DFT results

When CrNbMo2C2 [P3m1] is calculated with PBEsol, the heat of formation is -0.21 eV/atom.

We ran MACE-MPA-0+D3(BJ) (machine-learned potential) on orthorhombic Hf1 La1 N1 O2 [#51] (at a pressure of 3 GPa) and found that its average volume per atom is 13.7 Å3/atom.

We ran PBEsol on orthorhombic ordered Sn0.75Ge0.25O2 [#47] (-1.5% equibiaxial strain in (001), other strain components zero) and found that its mean distance to the closest neighbouring atom is 1.973 Å, its minimum distance from Ge to its nearest neighbors is 1.902 Å and its distance from Ge to its farthest first-shell neighbor is 1.969 Å.

We ran PBEsol on rhombohedral O8 Si1 W1 Zr2 [#160] (+2.25% strain applied along the [0001] axis) and found that its energy difference ΔE with respect to the unstrained lattice is 2.646 meV atom⁻¹ and its uniaxial normal stress (compression negative) is 1.536 GPa.

We ran PW91 on tetragonal Al2 Ga1 Ge1 Mn2 [#99] and found that its mean density of states in a window of roughly ±0.2 eV centred on EF is 0.308 states/eV per atom, its spin polarisation near the Fermi level is -11.44 % and its maximum atom-resolved spin moment is 2.273 μB.

When tetragonal ordered Sc0.5Al0.5YN2 [#111] is calculated with PBEsol, the average volume per atom is 14.9 Å3/atom.

We ran revPBE+D3(BJ) on tetragonal ordered CdSe0.8Te0.2 [#119] and found that its Debye characteristic temperature from elastic data is 157.5 K.

When alpha-AgAlO2 is calculated with PBE, the theoretical density is 6.091 g/cm3, the mean distance to the closest neighbouring atom is 1.985 Å, the unit-cell parameter a is 2.917 Å, the cell length c is 18.52 Å and the average of the 6 shortest interatomic distances from the Al site is 1.939 Å. In experiments on it, a = 2.887, c = 18.316 Å (3-layer polytype, powder XRD).

We ran PBEsol on monoclinic Ir1 Ni2 Pd1 Si4 [#6] (+1% isotropic strain within the (010) plane) and found that its average volume per atom is 13.2 Å3/atom.

When orthorhombic La1 Na1 O6 Zr2 [#44] (+3.6% isotropic strain within the (001) plane) is calculated with r²SCAN, the calculated minimum direct energy gap is 4.206 eV.

We ran PBE on trigonal ordered Ge0.25Si0.75O2 [#149] and found that its heat of formation is -2.50 eV/atom.

We ran PBE on orthorhombic Nb1 O5 Ta1 [#25] (-1% isotropic strain within the (001) plane) and found that its distance from O to its farthest first-shell neighbor is 2.148 Å and its out-of-plane strain normal to (001) is 0.726 %.

We ran PBEsol on orthorhombic Ag3 Cu3 Sn2 [#38] and found that its average volume per atom is 16.2 Å3/atom.

We ran PBEsol on tetragonal C2 Co6 Li1 Ti1 [#123] and found that its heat of formation is -0.15 eV/atom.

We ran r²SCAN on monoclinic Cr3 Ge1 Na3 O8 [#10] and found that its magnetization M is 0.20 μB/atom.

When rhombohedral N8 Si3 Zr3 [#146] is calculated with MACE-MPA-0+D3(BJ) (machine-learned potential) (remark: without LO-TO splitting), the highest-frequency Γ mode without LO–TO splitting is 723 cm-1.

When orthorhombic Hf1 Pt1 Si1 [#62] is calculated with PBEsol, the unit-cell parameter a is 6.525 Å, the b-axis lattice constant is 3.865 Å, the cell length c is 7.494 Å, the theoretical density is 14.12 g/cm3, the mean distance to the closest neighbouring atom is 2.547 Å and the minimum distance from Hf to its nearest neighbors is 2.719 Å. Measurements on it find a = 6.549, b = 3.883, c = 7.506 Å (diffraction, on the paper's own axes).

We ran PET-OMAD-S (machine-learned potential) on PbSi5Ge5C [Cm] and found that its bulk modulus K is 77 GPa.

When rhombohedral O3 Sc1 Y1 [#161] is calculated with PBEsol (remark: doubtful), the harmonic mean of the directional hole effective masses is 1.711 m_0.

When tetragonal Ga1 Hg1 In1 Te4 [#82] (+2.25% isotropic strain within the (001) plane) is calculated with r²SCAN, the wavenumber of the lowest-lying optical phonon at the Brillouin zone centre (negative if imaginary) is 38.52 cm-1.

We ran PBEsol on Ge3Si5 [Pmm2] (+3% biaxial strain in the (001) plane, other dimensions held) (remark: without LO-TO splitting) and found that its highest-frequency Γ mode without LO–TO splitting is 453 cm-1.

When cubic Fe1 La2 O6 Ti1 [#225] is calculated with LDA, the mean density of states in a window of roughly ±0.2 eV centred on EF is 0.355 states/eV per atom, the spin polarisation near the Fermi level is -57.55 % and the maximum atom-resolved spin moment is 3.398 μB.

When orthorhombic Ba2 Ga1 Te5 Y1 [#36] (-1.2% strain applied along the [001] axis) is calculated with LDA, the unit-cell parameter a is 4.431 Å, the b-axis lattice constant is 19.93 Å, the cell length c is 13.57 Å, the theoretical density is 5.934 g/cm3, the mean distance to the closest neighbouring atom is 2.907 Å and the minimum distance from Ga to its nearest neighbors is 2.575 Å. Experiment gives Ba2 Ga1 Te5 Y1 (Cmc21) a = 4.441, b = 20.035, c = 14.053 Å (153 K, diffraction, on the paper's own axes).

We ran LDA (VWN) on monoclinic Al5 Ni1 [#12] and found that its calculated energy gap is 0.00 eV.

When rhombohedral ordered Sc0.6In0.2Al0.2N [#160] (+3% isotropic strain within the (0001) plane) is calculated with PBEsol (remark: doubtful), the energy difference ΔE with respect to the unstrained lattice is 27.75 meV atom⁻¹.

When HfO2 [P42/nmc] (-2% biaxial strain in the (001) plane) is calculated with PET-OMAD-S (machine-learned potential), the average volume per atom is 10.5 Å3/atom. Measurements on unstrained HfO2 (P21/c) find a volume of 11.53 Å³/atom (diffraction).

When cubic Sb [#221] (at a pressure of 6 GPa) is calculated with rSCAN, the average volume per atom is 27.1 Å3/atom. Experiment gives Sb (Pm-3m) at ambient pressure a volume of 31.55 Å³/atom (diffraction).

We ran HSE06 on tetragonal Mg2 P2 Pb1 [#115] and found that its calculated energy gap is 0.00 eV.

We ran PBEsol on tetragonal Ba8 H2 O1 Sb4 [#139] and found that its heat of formation is -1.23 eV/atom.

When trigonal Ba1 O9 Sn3 Sr2 [#164] is calculated with MACE-MPA-0 (machine-learned potential) (remark: without LO-TO splitting), the highest-frequency Γ mode without LO–TO splitting is 735 cm-1.

We ran r²SCAN on rhombohedral C5 Si3 Ti2 [#160] (+1.2% isotropic strain within the (0001) plane) and found that its calculated minimum direct energy gap is 1.360 eV.

When cubic Li2 O1 [#224] is calculated with SevenNet-l3i5 (machine-learned potential) (remark: doubtful: the cell is unstable against strain in DFT), the C11 is 43.19 GPa, the C12 is 53.90 GPa and the C44 is 27.22 GPa.